Calculated properties

MS2 gives Nb (Im-3m) an elastic constant C33 of 256 GPa, an elastic constant C44 of 13.3 GPa and an elastic constant C66 of 13.3 GPa. In the lab, Nb (Im-3m) shows a C44 of 28 GPa (bcc, single crystal, ultrasonic). r²SCAN gives alpha-beryllium hydride (#72) an elastic constant C33 of 94.7 GPa, an elastic constant C44 of 33.5 GPa and an elastic constant C66 of 25.0 GPa. PBE+D3 predicts that thallium arsenic selenide (#160) has an elastic constant C33 of 32.8 GPa, an elastic constant C44 of 7.8 GPa and an elastic constant C66 of 8.0 GPa. Measurements on Tl3AsSe3 (R3m) find a C33 of 37.2 GPa (acoustic velocity) and a C44 of 8.15 GPa (acoustic velocity). HSE06+D3 gives GdPdBi (#216) an elastic constant C33 of 164 GPa, an elastic constant C44 of 49.9 GPa and an elastic constant C66 of 49.9 GPa. LDA predicts that alpha-WB (I41/amd) has an elastic constant C33 of 631 GPa, an elastic constant C44 of 246 GPa and an elastic constant C66 of 276 GPa. B3LYP gives LaB6 (Pm-3m) an elastic constant C33 of 470 GPa, an elastic constant C44 of 87.6 GPa and an elastic constant C66 of 87.6 GPa. As measured, it has a C44 of 84 GPa (single crystal, 200 K, ultrasonic). BLYP predicts that perovskite YTiO₃ (#62) has an elastic constant C33 of 280 GPa, an elastic constant C44 of 65.1 GPa and an elastic constant C66 of 86.8 GPa. rev-vdW-DF2 predicts that zinc-blende copper(I) chloride (#216) has an elastic constant C33 of 60.0 GPa, an elastic constant C44 of 11.5 GPa and an elastic constant C66 of 11.5 GPa. Measurements on it find a C44 of 15.7 GPa (cubic ZnS structure). RPBE gives BaV₂O₆·H₂O (#19) (remark: it relaxed far from the starting structure) an elastic constant C33 of 12.3 GPa, an elastic constant C44 of 7.7 GPa and an elastic constant C66 of 18.0 GPa. HSE06+D3 gives chalcopyrite copper gallium diselenide an elastic constant C33 of 102 GPa, an elastic constant C44 of 44.0 GPa and an elastic constant C66 of 44.1 GPa. PBE gives matlockite-type lead fluorobromide an elastic constant C33 of 4.5 GPa, an elastic constant C44 of 8.8 GPa and an elastic constant C66 of 21.7 GPa. PBE0 gives hexagonal CrH (P63/mmc) an elastic constant C33 of 167 GPa, an elastic constant C44 of 67.0 GPa and an elastic constant C66 of 80.4 GPa. revTPSS gives manganese metasilicate clinopyroxene an elastic constant C33 of 239 GPa, an elastic constant C44 of 52.1 GPa and an elastic constant C66 of 42.0 GPa. PBEsol predicts that KTP-type rubidium titanyl phosphate has an elastic constant C33 of 165 GPa, an elastic constant C44 of 54.8 GPa and an elastic constant C66 of 44.5 GPa. optB86b-vdW gives Mg2Si (Fm-3m) an elastic constant C33 of 117 GPa, an elastic constant C44 of 46.1 GPa and an elastic constant C66 of 46.1 GPa. In experiments on it, the C44 is 46 GPa. r²SCANh gives Sr₂Co₂O₅ (#46) an elastic constant C33 of 201 GPa, an elastic constant C44 of 54.2 GPa and an elastic constant C66 of 61.9 GPa. vdW-DF3-opt2 gives Y-123 (yttrium barium copper oxide) an elastic constant C33 of 167 GPa, an elastic constant C44 of 54.0 GPa and an elastic constant C66 of 88.0 GPa. r²SCAN+D3 predicts that rock-salt TaC (Fm-3m) has an elastic constant C33 of 778 GPa, an elastic constant C44 of 194 GPa and an elastic constant C66 of 194 GPa. In experiments on it, the C44 is 190 GPa (B1, single crystal, neutron data). rev-vdW-DF2 gives FeAl (Pm-3m) an elastic constant C33 of 267 GPa, an elastic constant C44 of 143 GPa and an elastic constant C66 of 143 GPa. PBE gives cubic perovskite rubidium calcium fluoride an elastic constant C33 of 99.6 GPa, an elastic constant C44 of 19.9 GPa and an elastic constant C66 of 19.9 GPa. LDA predicts that aluminum nitride has an elastic constant C33 of 370 GPa, an elastic constant C44 of 116 GPa and an elastic constant C66 of 126 GPa. Experimentally, it has a C33 of 388.5 GPa (single crystal, 300 K), a C44 of 118 GPa (hexagonal, single crystal, 298 K) and a C66 of 135 GPa (wurtzite, 300 K, obtained as (C11-C12)/2). revPBE predicts that cerium monosulfide (#225) has an elastic constant C33 of 202 GPa, an elastic constant C44 of 30.1 GPa and an elastic constant C66 of 30.1 GPa. optB86b-vdW gives zinc selenide an elastic constant C33 of 82.8 GPa, an elastic constant C44 of 37.6 GPa and an elastic constant C66 of 37.6 GPa. Measurements on ZnSe (F-43m) find a C44 of 44.1 GPa (cubic ZnS structure). B3LYP predicts that rock-salt samarium monotelluride (#225) (explicit 4f valence electrons) has an elastic constant C33 of 73.4 GPa, an elastic constant C44 of 16.6 GPa and an elastic constant C66 of 16.6 GPa.